With HISS, we obtain for BaCu<sub>2</sub>Sb<sub>2</sub> (100) (P4/nmm, tetragonal) (9.3 Å film) an electron work function of 4.07 eV. Calculations on a cadmium atom occupying an aluminum lattice site (CdAl) (site 1 of 2) in Ga<sub>3</sub>Al<sub>2</sub>BAs<sub>6</sub> (P1, triclinic) (1 in 4) with PBEsol yield a substitution energy of 1.38 eV. When Sr2YTaO6 (P21/c) is measured, the volume is 14.04 Å³/atom (293 K, diffraction). Calculations on double perovskite strontium yttrium tantalate with HSE06 yield an average volume per atom of 14.0 A^3/atom. Calculations on SnSi<sub>2</sub>Ge<sub>3</sub> (C2/m, monoclinic) with r²SCAN yield an average volume per atom of 23.7 A^3/atom.